Calculations on TiCu2Na2Se4 in Pm, No. 6 with GGA-PBE yield a theoretical lowest direct bandgap of 1.50 eV. With r²SCAN, we obtain for Mn2Ni3Bi2O12 in R-3, No. 148 a theoretical lowest direct bandgap of 1.03 eV. Calculations on YLuO2Cl2 in Pmmn, No. 59 with HSE yield a theoretical lowest direct bandgap of 6.18 eV. Calculations on Al2LaNa3P4 in P2/c, No. 13 with HSE yield a theoretical lowest direct bandgap of 1.99 eV. Calculations on VZrF6 in R-3, No. 148 with HSE yield a theoretical lowest direct bandgap of 3.32 eV. Calculations on vacancy-ordered double perovskite ZrCs2Br6 with HSE yield a theoretical lowest direct bandgap of 3.94 eV. Experimentally, ZrCs2Br6 (Fm-3m) has an optical gap of 3.76 eV (nanostructure, UV-visible absorption onset). With HSE, we obtain for cubic perovskite CaCsH3 a theoretical lowest direct bandgap of 4.30 eV. With r2SCAN+U, we obtain for Mn3Ca2O8 in C2/m, No. 12 a theoretical lowest direct bandgap of 2.15 eV. Calculations on TcEuH8 in C2/m, No. 12 with r²SCAN yield a theoretical lowest direct bandgap of 0.53 eV. Calculations on RaS2O7 in C2/c, No. 15 with HSE yield a theoretical lowest direct bandgap of 6.85 eV. Calculations on CsMg2F5 in Imma with HSE yield a theoretical lowest direct bandgap of 7.09 eV. Calculations on PdBa2TeO6 in I4/m, No. 87 with r²SCAN yield a theoretical lowest direct bandgap of 1.30 eV. Calculations on Cs3TeI in Pnma, No. 62 with GGA-PBE yield a theoretical lowest direct bandgap of 1.51 eV. Calculations on BeCsF3 in Pnma, No. 62 with r²SCAN yield a theoretical lowest direct bandgap of 7.69 eV. With GGA-PBE, we obtain for PtCs2Cl6 in Fm-3m, No. 225 a theoretical lowest direct bandgap of 2.02 eV. As measured, it has an optical gap of 2.16 eV (powder). With HSE, we obtain for SnZrO4 in P2/c, No. 13 a theoretical lowest direct bandgap of 5.42 eV. Calculations on LiBH4 in F-43m, No. 216 with HSE yield a theoretical lowest direct bandgap of 8.59 eV. Calculations on Pb2Cs2Te3 in I2_13, No. 199 with HSE yield a theoretical lowest direct bandgap of 1.67 eV. With HSE, we obtain for NbZr2I6 in P-1, No. 2 a theoretical lowest direct bandgap of 0.74 eV. Calculations on HfCdO3 in Pnc2, No. 30 with GGA-PBE yield a theoretical lowest direct bandgap of 2.35 eV. Calculations on PdAg2Br2Cl4 in Pnnm, No. 58 with HSE yield a theoretical lowest direct bandgap of 0.64 eV. With HSEsol, we obtain for HfHgCu2Te4 in P-42m, No. 111 a theoretical lowest direct bandgap of 1.56 eV, a theoretical band gap including spin-orbit coupling of 1.41 eV, a volumetric mass density of 7.30 g/cm^3 and a decomposition energy (negative if stable) of 30 meV atom⁻¹. Calculations on TaCsB2O6 in Amm2, No. 38 with GGA-PBEsol yield a theoretical lowest direct bandgap of 3.64 eV. Calculations on BeCO3 in Ama2, No. 40 with r2SCAN0 yield a theoretical lowest direct bandgap of 9.36 eV, a volumetric mass density of 2.26 g/cm^3 and a decomposition energy (negative if stable) of 14 meV atom⁻¹. With HSE, we obtain for Tl3CsF4 in P6_3mc, No. 186 a theoretical lowest direct bandgap of 4.11 eV. With r²SCAN, we obtain for BaLu2S4 in Cmcm a theoretical lowest direct bandgap of 1.90 eV. With r2SCAN+rVV10, we obtain for TiIn2Br6 in Fm-3m, No. 225 a theoretical lowest direct bandgap of 1.63 eV. Calculations on In2Ra3O5Cl2 in I4/mmm, No. 139 with HSE yield a theoretical lowest direct bandgap of 3.38 eV. Calculations on Tl2SbF5 in Cm, No. 8 with PBE0 yield a theoretical lowest direct bandgap of 5.22 eV, a volumetric mass density of 6.43 g/cm^3 and a decomposition energy (negative if stable) of 22 meV atom⁻¹. With r²SCAN, we obtain for MgTeO4 in P2/c, No. 13 a theoretical lowest direct bandgap of 2.62 eV. Calculations on AlKSi2S6 in P1, No. 1 with HSE yield a theoretical lowest direct bandgap of 4.41 eV. Calculations on Be2ZnN2 in R-3m, No. 166 with HSE yield a theoretical lowest direct bandgap of 2.88 eV.